Mn3FeAl4 [P4/mmm] | HSE06 (remark: doubtful: it relaxed to a cell whose proportions differ from the given one's by over 8%) | computed band gap 0.0 eV
2H-SnS2 [P-3m1], -3% biaxial strain in the (0001) plane | HSE06+D3(BJ) | computed band gap 2.3 eV [experimental value: unstrained SnS2 (P-3m1): band gap 2.34 eV (indirect absorption edge at 5-300 K)]
CNH6F [R3m] | HSE06+D3 | computed band gap 8.0 eV
H1 I1 S1 Sr1 [#186] | HSE06 | computed band gap 5.0 eV